| Compound | Space group | Case | expt. | Theory | Remark | Result |
|---|---|---|---|---|---|---|
| rhombohedral perovskite AlLaO3 | - | at p = 2 GPa | AlLaO3 (perovskite, R-3c) at ambient pressure: band gap 5.6 eV | SCAN | - | computed smallest direct gap 4.508 eV |
| LiAlSi | F-43m | at 5 GPa | LiAlSi (F-43m) at ambient pressure: volume 17.38 Å³/atom (diffraction) | LDA | - | volume 15.5 Å³/atom |
| F3HK4 | Pm-3m | - | - | PET-OMAD-S (machine-learned potential) | - | transverse speed of sound in a polycrystal 2.609 km/s; elastic Debye temperature 321.9 K |
| sodium lithium phosphide NaLi2P | Fm-3m | - | - | PBEsol | - | hole mass (harmonic mean over directions) 0.359 m_e; shear modulus (Hill average) 30.07 GPa; Young's modulus (Hill average) 72.34 GPa; elastic constant C11 73.84 GPa; elastic constant C12 23.93 GPa |
| rhombohedral Al4C3 | - | - | - | PET-OMAD-S (machine-learned potential) | - | elastic constant C44 104.2 GPa; Poisson's ratio (Hill average) 0.232; longitudinal speed of sound in a polycrystal 10.08 km/s; transverse speed of sound in a polycrystal 5.959 km/s; elastic Debye temperature 871.1 K |
| beta-Li3Sb | - | under +1.8% shear between [001] and [110] | - | GLLB-SC | doubtful: differences from other cells or methods may come from unequal k-meshes, smearings or other settings | electron effective mass 0.36 m_e |
| Ca3Ga3GeH3Sn2 | R3 | - | - | PET-OMAD-S (machine-learned potential) | - | transverse speed of sound in a polycrystal 2.379 km/s; elastic Debye temperature 297.1 K |
| In3GaSb4 | P-43m | - | - | LDA | - | longitudinal speed of sound in a polycrystal 3.729 km/s; transverse speed of sound in a polycrystal 2.025 km/s; elastic Debye temperature 212.5 K |
| xenotime O4PY | I4_1/amd | - | optical gap 8.55 eV (powder, 7 K, exciton peak in VUV luminescence excitation spectrum) | PW91 | - | computed band gap 5.76 eV |
| AlB2-type B2Ta | P6/mmm | - | - | PBEsol | - | density of states within about 0.2 eV of the Fermi level 0.336 states/eV per atom; mean Fermi velocity 8.795 10⁵ m/s; Drude plasma energy (mean over directions) 9.227 eV; Drude plasma energy (in the basal plane) 9.113 eV; Drude plasma energy (along c) 9.451 eV; resistivity times mean free path, ρλ (mean over directions) 5.696 10⁻¹⁶ Ω m² |
| Ti2VC2N | I4mm | - | - | r²SCAN | - | formation energy -1.19 eV/atom |
| titanium nickel boride TiNi2B | Fm-3m | - | - | PBEsol | - | lowest optical phonon at the zone centre (negative if imaginary) 115.4 cm⁻¹ |
| delafossite CuO2Sc | R-3m | +2% (10-10) biaxial strain | - | PBEsol | doubtful | hole mass (harmonic mean over directions) 0.920 m_e |
| rock-salt SrSe | Fm-3m | at 4 GPa | SrSe (Fm-3m) at ambient pressure: bulk modulus 46.7 GPa (298 K, isothermal) | PBEsol | - | bulk modulus 62 GPa |
| matlockite-type BrFPb | - | - | a = 4.19, c = 7.61 Å (E0_1 type) | PBEsol | - | density 7.853 g/cm³; mean distance to the nearest neighbour 2.746 Å; lattice constant a 4.142 Å; lattice constant c 7.545 Å; mean distance from the Br site to its 13 nearest neighbours 3.405 Å |
| HfSiC2 | P-4m2 | - | - | PBEsol | - | shear modulus (Hill average) 37.65 GPa; Young's modulus (Hill average) 105.4 GPa; elastic constant C11 322.5 GPa; elastic constant C12 64.04 GPa; elastic constant C13 133.5 GPa; elastic constant C33 278.5 GPa |